Computed values

crystal & symmetry & system & theory & cell length a [angstrom] & b-axis length [angstrom] & unit-cell parameter c [angstrom] & calculated density [g/cm³] & mean NN distance [angstrom] & average distance from the Cr site to its 6 nearest neighbors [angstrom] & experimental value \\
\hline
CrPO$_4$ (chromium orthophosphate) & Cmcm, #63 & under an applied pressure of 15 GPa & r2SCAN meta-GGA & 5.121 & 7.428 & 5.905 & 4.345 & 1.585 & 1.952 & CrPO4 (Cmcm): a = 5.165, b = 7.75, c = 6.131 Å (on the paper's own axes) \\